Calculated properties

With revPBE, we obtain for the intermetallic NiPt (11$\bar{2}$0) surface [#166] (5.4 Å slab) a density of states within about 0.2 eV of the Fermi energy of 1.865 states/eV per atom, a spin polarisation of the electronic states near the Fermi level of -77.70 % and a maximum local spin moment of 0.969 μ_B.
With DFT (LDA), we obtain for a neutral vacant As site (site 2 of 3) in Al$_3$PAs$_2$ [#21] (24-atom simulation cell, with respect to the elemental phases) (remark: doubtful: it includes the strain energy of another functional's geometry) an E$_{form}$ of 4.18 eV.
Calculations on Ge replacing P (site 1 of 6) in ordered Ta$_{0.5}$Nb$_{0.5}$P [#8] (dopant: Ge, 5.56%) with DFT-PBEsol yield a density of states within about 0.4 eV of the Fermi energy of 0.243 states/eV per atom.
Calculations on tin zinc selenide (SnZnSe$_2$) [#160] with DFT-HSE06 (remark: doubtful: the step to a band edge, which was taken from another method's bands, may not hold here) yield a computed energy gap of 0.75 eV.
With DFT-PBE, we obtain for N replacing C (next to 1 Hf and 3 Si) in HfSiC$_2$ [#156] (1-in-18 replacement) (remark: doubtful: it includes the strain energy of another functional's geometry) a substitution energy of -0.70 eV.
With RPBE+D3, we obtain for the (0 1 0) surface plane of indium aluminum arsenide (InAl$_2$As$_3$) [#44] (6.2 Å slab) (remark: doubtful: it includes the strain energy of another functional's geometry) a surface energy per unit area of 0.93 J m⁻².
Calculations on intermetallic TaTiCo$_6$Al$_4$ [#25] with DFT-PBE yield a computed energy gap of 0.00 eV.
Calculations on Hf replacing Ti in FeB-type titanium monosilicide (dopant: Hf, 6.25%) with DFT-PBE yield a density of states within about 0.4 eV of the Fermi energy of 0.392 states/eV per atom.
With DFT-PBE, we obtain for LuGa3 [Pm-3m] a density of states within about 0.2 eV of the Fermi energy of 0.384 states/eV per atom.
Calculations on Pt replacing Pd in PdSbTe [#198] (1-in-8 replacement) with DFT-PBE yield a unit-cell edge length a of 6.637 angstrom, an average distance from the dopant site to its 6 nearest neighbors of 2.743 angstrom and a ΔV/V (per-atom volumes) of -0.011 %.
Calculations on rhombohedral bismuth ferrite with PBE0 yield a computed largest E$_g$ near the Fermi energy of 4.086 eV, a computed gap between the highest occupied and lowest unoccupied levels of 4.086 eV and a maximum local spin moment of 4.130 μ_B. Experiment gives BiFeO3 (R3c) an ordered moment of 4.11 μB (rhombohedrally distorted perovskite, single crystal, for Fe).
Calculations on Pb$_6$Sn$_2$Se$_5$Te$_2$S [#6] with DFT-PBEsol yield a V/N of 29.1 A^3/atom.
Calculations on wurtzite InAs [P63mc] with PET-MAD-S 1.6 (machine-learned potential) yield a V/N of 28.4 A^3/atom. Experimentally, InAs (F-43m) has a volume of 27.79 Å³/atom (diffraction).
With DFT-PBEsol, we obtain for the alpha-cristobalite silica (0 0 1) surface [#92] (5.3 Å slab) an average nearest-neighbor distance of 1.570 angstrom, a separation of the film's two opposite outermost atomic planes of 3.695 angstrom and a shortest nearest-neighbor distance of 1.523 angstrom.
Calculations on strontium hafnium zirconium oxide (Sr$_4$HfZrO$_8$) [#10] with DFT-PBE yield a heat of formation of -3.15 eV/atom.
With SevenNet-l3i5 (machine-learned potential), we obtain for the strontium magnesium fluoride (0 1 0) surface [#36] (7.4 Å slab) a surface energy per unit area of 0.37 J m⁻².